First-principles data

With DFT (r2SCAN), we obtain for the cesium gold iodide Cs6Au5I (C2/m) an atomic volume of 50.0 A^3/atom.
With r2SCAN+U, we obtain for the strontium tantalum vanadium oxide Sr2TaVO6 (P21/c) an atomic volume of 12.5 A^3/atom.
Calculations on the hafnium niobium carbide Hf2NbC3 (Immm) with DFT (r2SCAN) yield an atomic volume of 12.0 A^3/atom.
With DFT (r2SCAN), we obtain for the Co-Ni-Pt compound Co3Ni12Pt (P4/mmm) an atomic volume of 11.0 A^3/atom.
Calculations on strontium chromate (Cmcm) with DFT (r2SCAN) yield an atomic volume of 15.5 A^3/atom. Measurements on SrCrO4 (P21/c) find a volume of 14.26 Å³/atom (diffraction).
With DFT (r2SCAN), we obtain for CsCuBrF2 (Cmcm) an atomic volume of 21.7 A^3/atom.
With DFT (r2SCAN), we obtain for the Pd-In-Bi compound Pd8In2Bi (C2/m) an atomic volume of 16.7 A^3/atom.
With r2SCAN+rVV10, we obtain for Pu2HCl8 (P-1) an atomic volume of 25.0 A^3/atom.